Simulation summary

GGA-PBEsol run on cadmium metastannate (R32), at 5 GPa finished: atomic volume = 12 Å³/atom
GGA-PBEsol run on GaTi₂ (P6₃/mmc), +1% uniaxial strain along [11-20] finished: atomic volume = 16 Å³/atom; vs observed: unstrained GaTi2 (P63/mmc): volume = 16.15 Å³/atom (diffraction)
PBE+U run on InMn₂NaTe₄ (I4̄2m) finished: atomic volume = 36 Å³/atom
r²SCAN run on Ge₂Si₃ (Imm2), -0.5% uniaxial strain along [001] finished: atomic volume = 21 Å³/atom
GGA-PBEsol run on C₄Ta₃V (P2₁/m) finished: atomic volume = 10 Å³/atom
GGA-PBE run on BaO₆SrZr₂ (R3m) finished: atomic volume = 15 Å³/atom
PBE+D3(BJ) run on In2SeS (R3m), at 2 GPa finished: atomic volume = 26 Å³/atom
r²SCAN run on Y2O2Te (I4/mmm) finished: atomic volume = 19 Å³/atom
GGA-PBE run on zirconium orthosilicate (R3̄m), at 8 GPa finished: atomic volume = 21 Å³/atom; vs observed: ZrSiO4 (I41/amd) at ambient pressure: volume = 10.95 Å³/atom (diffraction)
BLYP run on Hf3ZrO8 (Amm2), +1% uniaxial strain along [001] finished: atomic volume = 12 Å³/atom
revPBE+D3(BJ) run on AsGaInN (Cm) finished: atomic volume = 18 Å³/atom
MACE-MPA-0 (machine-learned potential) run on Ta5Nb2Ru7 (P4/mmm), +1.5% biaxial strain in the (001) plane finished: atomic volume = 16 Å³/atom
GGA-PBE run on In2GaAlN4 (P3m1), at 9 GPa finished: atomic volume = 13 Å³/atom
PET-OMAD-S (machine-learned potential) run on Al5InN6 (P31m) finished: atomic volume = 11 Å³/atom
GGA-PBEsol run on Sc5Ga2N7 (C2/m) finished: atomic volume = 11 Å³/atom
PET-OMAD-S (machine-learned potential) run on RuTeTi (F4̄3m), +1.5% biaxial strain in the (111) plane finished: atomic volume = 19 Å³/atom
GGA-PBEsol run on La₂MoO₆ (I4̄2m) finished: atomic volume = 16 Å³/atom; vs observed: volume = 14.85 Å³/atom (diffraction)
PBE+D3(BJ) run on alpha-stannous oxide (P4/nmm) finished: atomic volume = 17 Å³/atom; vs observed: volume = 17.48 Å³/atom (diffraction)
MACE-MPA-0 (machine-learned potential) run on NbMoSi4 (Cmme) finished: atomic volume = 14 Å³/atom
r²SCAN run on rock-salt cadmium telluride (Fm3̄m), -1.5% uniaxial strain along [110] finished: atomic volume = 28 Å³/atom; vs observed: unstrained CdTe (F-43m): volume = 34.01 Å³/atom (diffraction)
GGA-PBE run on TaWMo2As4 (P-6m2) finished: atomic volume = 21 Å³/atom
GGA-PBE run on In5Sb3As2 (I-4m2), -1.5% biaxial strain in the (001) plane finished: atomic volume = 33 Å³/atom
GFN1-xTB (tight binding) run on AlAs₆Ga₅ (P3m1), +1.6% uniaxial strain along [1-100] finished: atomic volume = 24 Å³/atom
PET-OMat-S (machine-learned potential) run on MoO₁₂W₃ (I4mm), -1% uniaxial strain along [110] finished: atomic volume = 14 Å³/atom